r2SCAN+rVV10 predicts that AlSbTe(100) surface [Pnma, no. 62] has an E_surf of 0.56 J m-2.
DD-r2SCANH with spin-orbit coupling gives orthorhombic BaSi2 an E_g^dir − E_g (DD-r2SCANH) of 0.14 eV.
r²SCAN gives AlGaAg2Te4 [I-4, no. 82] a mean atomic volume of 30.7 Å³/atom.
phonons at Γ and the response to a field (r2SCAN) predicts that ScSe2 [C2/m, no. 12] has a total (electronic + ionic) dielectric constant passed to AMSET of 17.9 and an effective phonon energy for polar optical scattering of 34 meV.
r²SCAN predicts that BaSb2O6 [P-31m, no. 162] has a mean atomic volume of 15.8 Å³/atom. In the lab, it shows a volume of 15.59 Å³/atom (294 K, diffraction).
r²SCAN predicts that Al3AgCs2Te6 [C2/c, no. 15] has a magnetic moment of 0.00 Bohr magnetons per atom.
r²SCAN gives delafossite TaCuN2 [R-3m, no. 166] a magnetic moment of 0.00 Bohr magnetons per atom.
r2SCAN+rVV10 predicts that Mn2LuPbTe8 [Amm2, no. 38] has a maximum local magnetic moment of 4.17 μB, a saturation magnetisation μ_0M_s of 0.00 T, an abs((N_↑ − N_↓)/(N_↑ + N_↓)) at E_F of 0.00 % and an energy change from FM to the most stable non-FM ordering of -388 meV per magnetic atom.
r2SCAN+rVV10 predicts that In2TeSe4 [I4/m] has a K_0 of 25 GPa.
r²SCAN gives La5Mg2N6 [P63/mmc] a magnetic moment of 0.00 Bohr magnetons per atom.
r2SCAN+rVV10 gives Nb4BaNa2O8 [P6_3/mmc, no. 194] a calculated Kane parameter E_p for the transition across the lowest direct bandgap of 0.03 eV.
rev-vdW-DF2 predicts that Na8Pd4TeS7 [P1] has a formation energy per atom of -0.85 eV per atom.
r²SCAN gives W3Hf [Immm, no. 71] a shear modulus μ of 90 GPa and an elastic modulus of 241 GPa.
AMSET, without screening, in r2SCAN with spin-orbit coupling predicts that AuNa2Sb [Cmcm, no. 63] (temperature: 600, carriers: electrons, doping: 19) has an electron mobility at 600 K (AMSET) of 82 cm² V⁻¹ s⁻¹, an AMSET-predicted Seebeck coefficient α at 600 K for 10¹⁹ cm⁻³ electron doping of -290 μV K⁻¹ and an AMSET-calculated power factor (PF) at 600 K, maximised over electron concentration of 19.0 μW/(cm K²).
r2SCAN+rVV10 predicts that Mg3K2Te4 [C222, no. 21] (remark: without LO-TO splitting) has a highest phonon wavenumber at q = 0 (without LO–TO splitting) of 325 cm-1.
r²SCAN predicts that Co4Sn6Te3S3 [R-3] has a K_0 of 82 GPa.
r²SCAN predicts that OsRe2W3Ti2(0001) surface [R-3m, no. 166] has an E_surf of 3.29 J m-2.
r²SCAN predicts that Pt3Zn2O8(100) surface [C2/m, no. 12] has an E_surf of 0.31 J m-2.
r²SCAN predicts that GaCu3S4(110) surface [I-42m, no. 121] has an E_surf of 0.57 J m-2.
r²SCAN predicts that Sn3La [Cmcm, no. 63] has a mean atomic volume of 29.6 Å³/atom. When Sn3La (Pm-3m) is measured, the volume is 27.17 Å³/atom (diffraction).
r2SCAN+D4 predicts that YCBr [C2/m, no. 12] has a formation energy per atom of -1.30 eV per atom.
r²SCAN predicts that BC2P(114) surface [I-42d, no. 122] (remark: may be polar) has an E_surf of 3.07 J m-2.
HSE gives Ge6W8Mo3As6Te6Se2S14 [P3, no. 143] a calculated E_gap of 0.83 eV.
r²SCAN gives wurtzite AlN a d_h of 0.9 pC/N, a minimum principal converse piezoelectric coefficient d with the field along the polar axis of -2.1 pC/N, a largest shear piezoelectric strain constant of 6.0 pC/N, a maximum thickness-shear mode (TSM) coupling k² of 6.2 % and a figure of merit for sensing in a substrate-clamped film of 11.6 GV/m.
r²SCAN gives NbBa2TlO6(21-31) surface [R-3, no. 148] an E_surf of 1.09 J m-2.
Eliashberg theory (on r2SCAN's linear response, with PBEsol's spin-orbit correction) predicts that C14 Be2W (spin-orbit: if heavy) has a ξ_clean (r²SCAN, incl. spin-orbit coupling correction, if any) of 114 nm, a spread of the SC gap Δ(k) over the FS (r2SCAN, incl. any SOC correction) of 29 % and a product λ⟨ω²⟩ of EPC constant and mean square phonon frequency in r2SCAN, with any SOC correction of 1229 meV².
r2SCAN+rVV10 predicts that MgSi2P2Cl2 [R-3m, no. 166] has a K_0 of 33 GPa.
r²SCAN gives BN [P-6m2] a static dielectric constant ε_0 of 5.0. Experiment gives BN (phase not stated) a static permittivity of 4.2 (ceramic, at 60 Hz).
r2SCAN+U predicts that NpLa2O4S [R-3m, no. 166] (remark: the magnetic order is undecided) has a maximum local magnetic moment of 2.69 μB, a saturation magnetisation μ_0M_s of 0.25 T and an energy change from FM to the most stable non-FM ordering of 0.0 meV per magnetic atom.
HSE gives LaAs3O6 [P4_332, no. 212] a calculated E_gap of 4.61 eV.
HSE06 with spin-orbit coupling where it matters, over all directions predicts that In3CdAsSe4 [P1, no. 1] has an electron effective mass of 0.13 m_0.
G0W0@r2SCAN, with spin-orbit coupling where it matters, averaged at 300 K, over all directions predicts that alpha-Zr2N2S has a ⟨m_e*⟩ (G₀W₀) of 0.41 m_0.